DFT-PBEsol run on AgPbAlTe3 (Cm) (remark: doubtful) finished: m_e* = 0.26 m₀
DFT (r2SCAN) run on monoclinic La2C2N4ClF (Pm) finished: unit-cell parameter a = 5.408 angstrom, b-axis length = 3.897 angstrom, unit-cell edge length c = 7.306 angstrom, calculated density = 4.468 g cm⁻³, mean nearest-neighbor separation = 1.786 angstrom, conventional unit cell angle β = 95.47 deg
PET-OMat-S (machine-learned potential) run on trigonal Hf2Ru3Sn (P-3m1) (remark: without LO-TO splitting) finished: highest phonon wavenumber at q = 0 (without LO–TO splitting) = 219 1/cm
DFT-PBEsol run on trigonal Pb5SnS5Se (P3m1), under biaxial strain of +3.6% in the (0001) plane finished: strain energy per atom = 15.72 meV per atom, average in-plane stress (σ_xx + σ_yy)/2 (tensile > 0) = 2.581 GPa
DFT (r2SCAN) run on MgScTiCSn (Pmmm) finished: unit-cell parameter a = 4.278 angstrom, b-axis length = 4.359 angstrom, unit-cell edge length c = 4.512 angstrom, calculated density = 4.891 g cm⁻³, mean nearest-neighbor separation = 2.353 angstrom, minimum first-shell distance around Ti = 2.139 angstrom
DFT-PBEsol run on monoclinic Cs2SrPb2Se4 (C2/m), under biaxial strain of -0.5% in the (001) plane (remark: doubtful) finished: average high-frequency dielectric constant = 6.322, long-wavelength index of refraction (isotropic average) = 2.514
DFT (r2SCAN) run on orthorhombic WMoRu4Ag2 (Amm2) finished: resistivity ρ at 300 K = 73 micro-ohm cm
DFT (r2SCAN) run on Hf2PtAl3 (Cmmm), on the lattice of Ti2PtAl3 finished: mean density of states in a window of roughly ±0.2 eV centred on E_F = 0.464 states/eV per atom
DFT-PBEsol run on hexagonal Pd2AuZn6 (P-62m) finished: formation enthalpy = -0.3 eV per atom
DFT (r2SCAN) run on Pd (R-3m) finished: average volume per atom = 15 Å^3/atom; vs lab value: Pd (Fm-3m): volume = 14.75 Å³/atom (diffraction)
DFT-PBEsol run on monoclinic H4NiO2Br2 (C2/m) finished: mean distance d_avg of the 2 nearest atoms from the Ni site = 1.987 angstrom
DFT (r2SCAN) run on TiNiIn (P63/mmc) finished: ρλ figure of merit for c-axis transport = 4.657 10⁻¹⁶ Ω m²
HSE06+D3(BJ) run on monoclinic CuBrCl (P21/m) (remark: doubtful) finished: computed electronic band gap = 1.7 eV
BEEF-vdW run on LaCoP (I41md) finished: mean density of states in a window of roughly ±0.2 eV centred on E_F = 1.004 states/eV per atom
hybrid DFT (HSE06) run on trigonal InAl2P3 (P3m1), under biaxial strain of -0.5% in the (0001) plane finished: computed smallest valence-to-conduction band gap at the same k-point = 2.775 eV
TM run on tetragonal CaMgTe2 (P4/mmm) finished: formation energy referenced to the Fm-3m phases of CaTe and MgTe = 57.88 meV per atom
DFT (r2SCAN) run on cubic RuSi (F-43m) finished: total energy with respect to the CsCl structure type = 914.0 meV per atom
hybrid DFT (HSE06) run on tetragonal WGe2 (I4/mmm), uniaxial [110] strain of +1% (remark: without LO-TO splitting) finished: highest phonon wavenumber at q = 0 (without LO–TO splitting) = 283 1/cm
DFT-PBEsol run on hexagonal LaIrAl (P-62m) finished: B_0 = 111 GPa
DFT (r2SCAN) run on hexagonal LaIr3Pt2 (P6/mmm) finished: phonon contribution to the basal-plane electrical resistivity at 300 K = 33.76 micro-ohm cm, phonon-limited resistivity along the c axis at 300 K = 26.15 micro-ohm cm, EPC constant λ = 0.632, electron mean free path λ (300 K) = 3.780 nm
DFT (r2SCAN) run on YTaGe (P4/nmm) finished: B_0 = 114 GPa
PET-OMat-S+D3(BJ) (machine-learned potential) run on tetragonal RbKLi2Te2 (P4mm) finished: second-order elastic constant C44 = 9.41 GPa, ν_H = 0.251, polycrystalline longitudinal sound velocity = 3.249 km s⁻¹, polycrystalline shear wave velocity = 1.873 km s⁻¹, θ_D^el = 200.0 K
rVV10 run on α-Bi2SeO5, under biaxial strain of +1.6% in the (100) plane (remark: without LO-TO splitting) finished: highest phonon wavenumber at q = 0 (without LO–TO splitting) = 742 1/cm
MS-B86bl run on tetragonal NbPd2Al (P4/mmm) finished: average volume per atom = 15 Å^3/atom
DFT (LDA) run on orthorhombic CuSiO3 (Pmma) (remark: not the ground state; doubtful: the run may have ended in a false, metastable or unconverged electronic or spin state) finished: magnetization M = 0.0 μ_B/atom
SevenNet-l3i5 (machine-learned potential) run on tetragonal ZrTi3C4 (I4/mmm) finished: formation enthalpy = -0.8 eV per atom
hybrid DFT (HSE06) run on monoclinic Cd4Zn2SeS3Te2 (C2), under biaxial strain of -1.5% in the (001) plane finished: maximum first-shell bond length around selenium = 2.643 angstrom, lattice strain Δd/d_0 of the (001) planes = 1.875 %
DFT (r2SCAN) run on tetragonal Cu2TlAlSe4 (I-42m) (remark: without LO-TO splitting) finished: highest phonon wavenumber at q = 0 (without LO–TO splitting) = 371 1/cm
vdW-DF-C09 run on rhombohedral AlRhF6 (R-3) finished: average volume per atom = 11 Å^3/atom
DFT (LDA) run on V2TiWS8 (Pmm2) finished: mean density of states in a window of roughly ±0.4 eV centred on E_F = 0.563 states/eV per atom, spin polarization around the Fermi energy = 6.92 %, maximum site-projected spin moment = 0.615 μB
OFR2 run on CaB2C2 (Pnnm) finished: average volume per atom = 11 Å^3/atom
HSE12s run on tetragonal Pt4Rh6LiAu (I4/mmm) finished: average volume per atom = 14 Å^3/atom